Computed values

## ZrNbB4 in P6/mmm
WC results
average volume per atom: 9.6 Å³/atom

## LaFePtGe2 in I-4m2, -1.5% isotropic strain within the (001) plane
MACE-MPA-0 (machine-learned potential) results
average volume per atom: 18.5 Å³/atom

## GeSi5 in I-4m2, -2.25% (001) biaxial strain, out-of-plane dimension fixed
GFN1-xTB (tight binding) results
E_strained − E_unstrained: 14.30 meV atom⁻¹
⟨σ_∥⟩ (tension positive): -4.834 GPa

## rhodium (Rh)
DFT-PBE results
average DOS within approximately ±0.2 eV of the Fermi level: 1.265 states/eV per atom
mean Fermi speed: 6.235 10⁵ m/s
G_H: 150.0 GPa
Young's modulus E in the Hill approximation: 375.4 GPa
elastic stiffness constant C11: 401.3 GPa
elastic stiffness constant C12: 176.8 GPa
expt.: shear modulus = 150 GPa (298 K), Young's modulus = 379 GPa (fcc, 293 K), C11 = 413 GPa (fcc, 300 K), C12 = 194 GPa (single crystal)

## TiMo3S8 in P-6m2, -1% isotropic strain within the (0001) plane
GFN1-xTB (tight binding) results
remark: doubtful: it relaxed to a cell whose proportions differ from the given one's by over 8%
E_strained − E_unstrained: 2.013 meV atom⁻¹
⟨σ_∥⟩ (tension positive): -1.925 GPa

## Ba2TiHfO6 in Fm-3m
SevenNet-l3i5 (machine-learned potential) results
average volume per atom: 14.0 Å³/atom

## zirconia (ZrO2) in P4_2/nmc, -1.5% [001] uniaxial strain
DFT-PBEsol results
remark: without LO-TO splitting
ω_max(Γ): 660 cm⁻¹
expt.: unstrained ZrO2 (tetragonal, P42/nmc): highest zone-centre phonon = 648 cm⁻¹ (powder, Raman spectroscopy)

## Eu2SrTi3O9 in P6_3/mmc
PBE+U results
average volume per atom: 12.7 Å³/atom

## TiCrO3 in R3c
DFT-PBE results
lattice constant a: 5.012 Å
c: 13.92 Å
ρ: 4.863 g/cm3
average nearest-neighbour interatomic distance: 1.986 Å

## Li2TaNbO6 in Fm-3m
SevenNet-l3i5 (machine-learned potential) results
formation enthalpy: -2.44 eV/atom

## K2CaSiO4 in I-42m
DFT-PBEsol results
computed minimum direct energy gap: 3.819 eV

## PbHgSeTe in P63mc
DFT (LDA) results
remark: doubtful: it includes the strain energy of another functional's geometry
formation enthalpy: -0.08 eV/atom

## HfGe5N8 in R-3m
DFT (LDA) results
computed band-gap energy: 1.13 eV

## Y2ScGaN4 in P4mm
DFT-PBE results
harmonic mean of the directional hole effective masses: 0.365 mₑ

## MoSnSe4 in P-6m2
vdW-DF-cx results
formation enthalpy: -0.31 eV/atom

## C40 vanadium digermanide in P6_422
DFT-PBEsol results
formation enthalpy: -0.26 eV/atom